Task: estimate the PBE result for AgLaOSe [P3m1] (on the lattice of LaAgOTe).
Answer: mean NN distance 2.519 Å and ⟨dNN⟩ (Se site, 3-fold coordination) 2.559 Å

Q: What does PBE+U give for Sr2InMnO5 (strontium indium manganese oxide) [Ima2]?
A: The ΔHf is -2.54 eV atom⁻¹.

When MgGeO3 (phase not stated) is measured, the formation enthalpy is -1208.3 kJ/mol, or -2.5046 eV/atom (298 K).
Q: What does optB88-vdW give for ilmenite-type MgGeO3 [R-3]?
A: The ΔHf is -2.33 eV atom⁻¹.

Task: estimate the SevenNet-0 (machine-learned potential) result for ordered Na0.5Li0.5Ta0.5Nb0.5O3 [R3].
Answer: mean atomic volume 11.8 Å³/atom

Measurements on Re2Cd2O7 (Fd-3m) find a volume of 12.13 Å³/atom (diffraction).
Task: estimate the PBEsol result for pyrochlore Re2Cd2O7.
Answer: mean atomic volume 12.3 Å³/atom

Q: What does SCAN give for CaPd2Ge2 [I4/mmm]?
A: The near-Fermi-level density of states (DOS, window half-width ≈ 0.2 eV) is 0.495 states/eV per atom.

Task: estimate the PET-OMAD-S (machine-learned potential) result for CdHgZnTe3 (cadmium mercury zinc telluride) [P3m1] (+1.6% uniaxial strain along [11-20], other dimensions held).
Answer: E(ε) − E(0) 1.659 meV/atom and uniaxial stress (tension positive) 1.024 GPa

Task: estimate the GFN1-xTB (tight binding) result for ordered Si0.75Sn0.25 [P-4m2].
Answer: mean atomic volume 24.1 Å³/atom

Task: estimate the PBE result for M-type LuTaO4 [C2/c] (-0.5% biaxial strain in the (010) plane).
Answer: maximum first-shell bond length around lutetium 2.430 Å and strain perpendicular to the (010) plane 0.377 %

Task: estimate the HSE06@PBE result for YGaAl2N4 (yttrium gallium aluminum nitride) [P-42m] (-1% uniaxial strain along [001]).
Answer: computed minimum direct band gap 3.809 eV

Task: estimate the PBE result for the Fe-Co-Ni compound Fe3Co3Ni4 [P4mm] (+2% uniaxial strain along [001]).
Answer: computed E_gap 0.00 eV

Q: What does PBE give for HfTa2Nb4N7 [Cm]?
A: The computed E_gap is 0.00 eV.

Measurements on La2O3 (C-form, Ia-3) find an optical gap of 5.6 eV (film, onset of strong absorption, UV absorption edge).
Task: estimate the GW (G0W0 from PBE) result for La2O3 (lanthanum oxide) [P6/mmm] (started as P-62m).
Answer: computed minimum direct band gap 2.998 eV

Q: What does r2SCAN give for a freestanding sheet of MoS2 (molybdenum sulfide) (+3% uniaxial strain along a shortest lattice vector)?
A: The CBM effective mass is 0.40 m_e.

Task: estimate the GW (G0W0 from PBE) result for ordered In0.5Al0.5Sb [R3m] (-1% uniaxial strain along [0001]).
Answer: computed E_gap 0.85 eV

Task: estimate the PBE+D3(BJ) result for Mo2VReS8 (molybdenum vanadium rhenium sulfide) [P-6m2] (-1% biaxial strain in the (0001) plane).
Answer: unit-cell edge length a 3.120 Å, lattice constant c 23.81 Å, ρ 5.672 g/cc, mean NN distance 2.379 Å, shortest bond length from S to its first coordination sphere 2.334 Å and maximum first-shell bond length around sulfur 2.396 Å

Q: What does MACE-MPA-0+D3(BJ) (machine-learned potential) give for CaSnO3 (calcium tin oxide) [R3m]?
A: The ΔHf is -2.37 eV atom⁻¹.

Q: What does rSCAN give for NbReS2Se2 [P-6m2]?
A: The near-Fermi-level density of states (DOS, window half-width ≈ 0.2 eV) is 0.656 states/eV per atom.

Experimentally, K (Im-3m) has a shear modulus of 1.3 GPa (bcc), a Young's modulus of 3.4 GPa, a C11 of 3.7 GPa (300 K) and a C12 of 3.15 GPa (bcc, single crystal, 295 K, adiabatic).
Task: estimate the revPBE result for bcc K.
Answer: near-Fermi-level density of states (DOS, window half-width ≈ 0.2 eV) 0.761 states/eV per atom, ⟨vF⟩ 8.397 10⁵ m/s, Voigt–Reuss–Hill shear modulus 1.16 GPa, polycrystalline Young's modulus (Hill) 3.09 GPa, single-crystal elastic constant C11 3.60 GPa and single-crystal elastic constant C12 2.94 GPa

Q: What does r2SCAN give for ordered SrHf0.5Zr0.5O3 [Fm-3m]?
A: The computed E_gap is 4.08 eV.

Q: What does PBE+D3(BJ) give for In4Te2SeS [Pm]?
A: The Voigt–Reuss–Hill shear modulus is 12.86 GPa, the polycrystalline Young's modulus (Hill) is 32.94 GPa and the νH is 0.281.

Task: estimate the GW (G0W0 from PBEsol) result for CaMg2Sb2 (calcium magnesium antimonide) [P-3m1].
Answer: computed E_gap 1.42 eV

Task: estimate the MACE-MPA-0 (machine-learned potential) result for the Fe-Co-Pd compound Fe2Co2Pd [I4mm] (remark: doubtful: it relaxed to a cell whose proportions differ from the given one's by over 8%; without LO-TO splitting).
Answer: highest Γ-point phonon frequency 238 cm-1

Q: What does SevenNet-l3i5+D3(BJ) (machine-learned potential) give for Pb2CdI6 (lead cadmium iodide) [P3m1]?
A: The bulk modulus K is 14 GPa.

Q: What does HSE06+D3(BJ) give for a sheet of As2Se3 (-1.2% uniaxial strain along a shortest lattice vector)?
A: The ionisation energy is 5.33 eV.

Task: estimate the r2SCAN+rVV10 result for Cd3SnSe2Te2 [P4mm] (remark: doubtful: it includes the strain energy of another functional's geometry).
Answer: ΔHf -0.46 eV atom⁻¹

Q: What does GFN1-xTB (tight binding) give for Sn2Ge5Si5 [P3m1] (+3% uniaxial strain along [11-20])?
A: The E(ε) − E(0) is 4.876 meV/atom and the uniaxial stress (tension positive) is 2.193 GPa.

Task: estimate the r2SCAN+D3(BJ) result for BiSb3SeTe5 [Cm].
Answer: hole conductivity effective mass (directional harmonic mean) 0.112 m_e

Task: estimate the LDA result for the Ni-Ag compound NiAg [P-6m2].
Answer: mean atomic volume 13.1 Å³/atom

Q: What does AM05 give for Ba2TiNbO6 (barium titanium niobium oxide) [P4/mmm] (at 10 GPa)?
A: The mean atomic volume is 12.5 Å³/atom.

Q: What does HSE06@PBE give for ordered InGa0.5Al0.5O3 [Cm] (+1.6% uniaxial strain along [010], other dimensions held)?
A: The computed E_gap is 3.05 eV.

In experiments on NiTiSi (Pnma), the volume is 13.19 Å³/atom (diffraction).
Q: What does revPBE give for half-Heusler NiTiSi?
A: The mean atomic volume is 14.7 Å³/atom.